DFT results

compound  space group  expt.  functional  mean atomic volume [Å³ per atom]
Ti3Fe2Os2Si  R-3m  -  DFT (r2SCAN)  13.1
Sm2Pt2In  P4/mbm  -  DFT (PBE)  23.4
SrMnBr4  P2/m  -  r2SCAN+U+rVV10  31.5
stannite Cu2HgSnSe4  I-42m  volume = 24.25 Å³/atom (diffraction)  DFT (r2SCAN)  24.7
KNiO2  P3121  -  r2SCAN+U  15.1
Mg3Au2In4  I4/mmm  -  DFT (PBE)  22.5
CsNi2S2  I4/mmm  -  DFT (r2SCAN)  20.7
ZrO2  P42/nmc  volume = 11.13 Å³/atom (diffraction)  hybrid DFT (HSE06)  11.2
AgBiSCl2  Cmcm  volume = 24.02 Å³/atom (diffraction)  vdW-DF3-opt2  23.8
CCl4  Cmcm  -  r2SCAN+D4  25.3
MnOF2  P6/mmm  -  r2SCAN+U  14.3
NaCo2O3(OH)  P21/m  -  DFT (r2SCAN)  8.5